DFT results

Task: estimate the PBE result for the Va_Se[0] defect (site 1 of 3) in a sheet of Sn2PtS3Se3 (27-atom simulation cell) (remark: doubtful).
Answer: ionization potential 5.2 eV

Q: What does PBE+D3(BJ) give for a sheet of Cd2AsI [#156] (1L nanosheet)?
A: The ionization potential is 4.2 eV.

In experiments on AgCl (Fm-3m), the ionisation energy is 6 eV (photoemission threshold).
Task: estimate the LDA result for the (001) surface of rock-salt AgCl [Fm-3m] (8.4 Å film).
Answer: ionization potential 5.9 eV

Q: What does LDA give for the (11-20) face of Ga3PAsSb [#156] (6.0 Å thick layer)?
A: The ionization potential is 5.2 eV.

Q: What does PBEsol give for the (001) face of monoclinic GaAlO3 (22.2 Å thick layer)?
A: The ionization potential is 6.7 eV.

Q: What does PBEsol give for the (110) face of zinc-blende CdO (10.8 Å thick layer)?
A: The ionization potential is 5.8 eV.

Q: What does PBE give for a sheet of CuTe2Cl?
A: The ionization potential is 5.1 eV.

Experiment gives SiO2 (amorphous) an ionisation energy of 9.4 eV.
Q: What does r2SCAN give for the (0001) face of α-quartz SiO2 [#154] (7.3 Å thick layer)?
A: The ionization potential is 8.8 eV.

Task: estimate the PBE result for the (010) surface of In2GaAsSb2 [Imm2] (20.2 Å film).
Answer: ionization potential 4.5 eV

In experiments on GeSe (orthorhombic (GeS-type, Pnma)), the ionisation energy is 5.47 eV (photoemission).
Q: What does HSE06 give for a sheet of α-GeSe [#62] (5-layer stack)?
A: The ionization potential is 4.8 eV.

As measured, NaCl (Fm-3m) has an ionisation energy of 8.54 eV (photoelectric threshold).
Q: What does PBE give for the (001) face of rock-salt NaCl (14.0 Å thick layer)?
A: The ionization potential is 6.7 eV.

Q: What does PBE+D3(BJ) give for a sheet of BiSbTe3 [#11] (1L nanosheet)?
A: The ionization potential is 5.1 eV.